Co₂RhNi₂Al₅ [#38]
functional: DFT (r2SCAN)
lattice parameter a: 2.846 Å
lattice constant b: 4.085 Å
c-axis length: 20.45 Å
volumetric mass density: 6.607 g/cm^3
mean nearest-neighbour distance: 2.462 Å
shortest Rh nearest-neighbour distance: 2.490 Å

Sr2Pd3CuBi4 [P-4m2]
functional: DFT (r2SCAN)
lattice parameter a: 4.782 Å
c-axis length: 11.11 Å
volumetric mass density: 9.115 g/cm^3
mean nearest-neighbour distance: 2.906 Å

Mn₁₃Co₂ [#12], at a pressure of 7.5 GPa
functional: DFT (PBEsol)
remark: doubtful
lattice parameter a: 10.31 Å
lattice constant b: 3.426 Å
c-axis length: 8.744 Å
volumetric mass density: 9.125 g/cm^3
mean nearest-neighbour distance: 2.392 Å
shortest Co nearest-neighbour distance: 2.399 Å

La₂Hf₂O₅Se₂ [#139]
functional: DFT (r2SCAN)
lattice parameter a: 4.051 Å
c-axis length: 24.73 Å
volumetric mass density: 7.142 g/cm^3
mean nearest-neighbour distance: 2.307 Å
shortest Hf nearest-neighbour distance: 1.925 Å
longest center-to-vertex distance in the Hf coordination polyhedron: 2.085 Å

B20 CoGe, +1.5% isotropic strain within the (111) plane
functional: DFT (r2SCAN)
lattice parameter a: 4.609 Å
volumetric mass density: 8.926 g/cm^3
mean nearest-neighbour distance: 2.360 Å
shortest Co nearest-neighbour distance: 2.333 Å
longest center-to-vertex distance in the Co coordination polyhedron: 2.867 Å
ε⊥ (normal to the (111) plane): -1.002 %
expt.: unstrained CoGe (B20 (FeSi type), P213): a = 4.631 Å (X-ray powder diffraction); unstrained CoGe (Ni3Sn4 type, C2/m): density 8.24 g/cm³ (pycnometric)

ordered Ta₀.₅Nb₀.₅W₃S₆Se₂ [#44]
functional: rVV10
lattice parameter a: 3.278 Å
lattice constant b: 50.51 Å
c-axis length: 5.678 Å
volumetric mass density: 7.338 g/cm^3
mean nearest-neighbour distance: 2.489 Å

ZnSnP₁₄ [#62], ε_[010] = -1.5%, uniaxial
functional: hybrid DFT (HSE06)
lattice parameter a: 13.02 Å
lattice constant b: 9.649 Å
c-axis length: 10.75 Å
volumetric mass density: 3.039 g/cm^3
mean nearest-neighbour distance: 2.231 Å
shortest Zn nearest-neighbour distance: 2.433 Å

TiTaW3 [Fmm2]
functional: DFT (r2SCAN)
lattice parameter a: 3.196 Å
lattice constant b: 4.547 Å
c-axis length: 22.51 Å
volumetric mass density: 15.84 g/cm^3
mean nearest-neighbour distance: 2.735 Å

C14H8Hg2I4S6 [P-1]
functional: HSE06+D3
lattice parameter a: 8.127 Å
volumetric mass density: 3.292 g/cm^3
mean nearest-neighbour distance: 1.533 Å
shortest Hg nearest-neighbour distance: 2.539 Å
longest center-to-vertex distance in the Hg coordination polyhedron: 2.858 Å
expt.: a = 7.863, b = 8.193, c = 10.465 Å (single crystal, 100 K, single-crystal X-ray diffraction, on the paper's own axes)

chalcopyrite AgGaS₂, +0.8% isotropic strain within the (110) plane
functional: hybrid DFT (HSE06)
lattice parameter a: 5.768 Å
c-axis length: 10.54 Å
volumetric mass density: 4.580 g/cm^3
mean nearest-neighbour distance: 2.362 Å
shortest S nearest-neighbour distance: 2.293 Å
longest center-to-vertex distance in the S coordination polyhedron: 2.582 Å
expt.: unstrained AgGaS2 (chalcopyrite, I-42d): a = 5.755, c = 10.28 Å (298 K), density 4.72 g/cm³ (X-ray)

ordered Cu₅Al₀.₅In₀.₅ [#189], -1% isotropic strain within the (0001) plane
functional: DFT (r2SCAN)
lattice parameter a: 4.464 Å
c-axis length: 8.558 Å
volumetric mass density: 8.738 g/cm^3
mean nearest-neighbour distance: 2.553 Å
shortest Cu nearest-neighbour distance: 2.541 Å
longest center-to-vertex distance in the Cu coordination polyhedron: 2.683 Å

Y₂CoNi₄Si₃ [#115], at a pressure of 4 GPa
functional: DFT (PBEsol)
lattice parameter a: 3.857 Å
c-axis length: 9.416 Å
volumetric mass density: 6.587 g/cm^3
mean nearest-neighbour distance: 2.406 Å
shortest Si nearest-neighbour distance: 2.260 Å
longest center-to-vertex distance in the Si coordination polyhedron: 2.287 Å

FrCs₃H₄O₄ [#1], ordered P1 structure with 50% unlike-atom pairs
functional: hybrid DFT (HSE06)
lattice parameter a: 6.280 Å
lattice constant b: 6.357 Å
c-axis length: 6.358 Å
volumetric mass density: 4.827 g/cm^3
mean nearest-neighbour distance: 1.658 Å

corundum-type Ga₂O₃
functional: hybrid DFT (HSE06)
lattice parameter a: 4.989 Å
c-axis length: 13.46 Å
volumetric mass density: 6.436 g/cm^3
mean nearest-neighbour distance: 1.926 Å
shortest O nearest-neighbour distance: 1.926 Å
longest center-to-vertex distance in the O coordination polyhedron: 2.078 Å
expt.: a = 4.982, c = 13.433 Å (powder), density 6.4666 g/cm³ (α, corundum)

Mg2HfGeO6 [R3], +1.2% uniaxial strain along [0001]
functional: hybrid DFT (HSE06)
lattice parameter a: 5.112 Å
c-axis length: 13.98 Å
volumetric mass density: 6.228 g/cm^3
mean nearest-neighbour distance: 1.952 Å
shortest O nearest-neighbour distance: 1.863 Å
longest center-to-vertex distance in the O coordination polyhedron: 2.205 Å

TaCoNi [Cmcm]
functional: DFT (r2SCAN)
lattice parameter a: 3.872 Å
lattice constant b: 8.294 Å
c-axis length: 4.759 Å
volumetric mass density: 12.98 g/cm^3
mean nearest-neighbour distance: 2.438 Å

MgSnPAs [#24]
functional: hybrid DFT (HSE06)
lattice parameter a: 5.947 Å
lattice constant b: 6.018 Å
c-axis length: 11.69 Å
volumetric mass density: 3.950 g/cm^3
mean nearest-neighbour distance: 2.551 Å

CsY₅S₈ [#12], -2.4% isotropic strain within the (001) plane
functional: DFT (r2SCAN)
lattice parameter a: 19.90 Å
lattice constant b: 3.904 Å
c-axis length: 9.883 Å
volumetric mass density: 3.713 g/cm^3
mean nearest-neighbour distance: 2.736 Å
shortest Cs nearest-neighbour distance: 3.703 Å

Mn₂FeCoC₄ [#82], ε_[001] = -1.2%, uniaxial
functional: DFT (PBEsol)
lattice parameter a: 4.253 Å
c-axis length: 8.359 Å
volumetric mass density: 5.991 g/cm^3
mean nearest-neighbour distance: 1.824 Å
shortest Fe nearest-neighbour distance: 1.816 Å
longest center-to-vertex distance in the Fe coordination polyhedron: 1.816 Å

SnSi2O6 [C222], at 5 GPa
functional: DFT (r2SCAN)
lattice parameter a: 5.147 Å
lattice constant b: 9.146 Å
c-axis length: 5.821 Å
volumetric mass density: 3.283 g/cm^3
mean nearest-neighbour distance: 1.633 Å

TiSn₂S₂Te₂Se₂ [#12], -2% isotropic strain within the (100) plane
functional: r2SCAN+D3(BJ)
lattice parameter a: 14.45 Å
lattice constant b: 3.627 Å
c-axis length: 9.292 Å
volumetric mass density: 5.395 g/cm^3
mean nearest-neighbour distance: 2.605 Å
shortest Se nearest-neighbour distance: 2.578 Å

ordered Ga₀.₆Al₀.₄As [#119], -2% isotropic strain within the (001) plane
functional: DFT (r2SCAN)
lattice parameter a: 3.934 Å
c-axis length: 28.81 Å
volumetric mass density: 4.751 g/cm^3
mean nearest-neighbour distance: 2.437 Å
shortest Ga nearest-neighbour distance: 2.436 Å
longest center-to-vertex distance in the Ga coordination polyhedron: 2.440 Å

CaYSe₂ [#166], +3% isotropic strain within the (0001) plane
functional: DFT (r2SCAN)
lattice parameter a: 4.224 Å
c-axis length: 19.89 Å
volumetric mass density: 4.649 g/cm^3
mean nearest-neighbour distance: 2.940 Å
shortest Se nearest-neighbour distance: 2.930 Å
longest center-to-vertex distance in the Se coordination polyhedron: 2.968 Å

C₁₂H₁₂S₄ [#14], at a pressure of 0.5 GPa
functional: r2SCAN+D3(BJ)
lattice parameter a: 6.197 Å
lattice constant b: 13.79 Å
c-axis length: 12.74 Å
volumetric mass density: 1.740 g/cm^3
mean nearest-neighbour distance: 1.238 Å
shortest C nearest-neighbour distance: 1.089 Å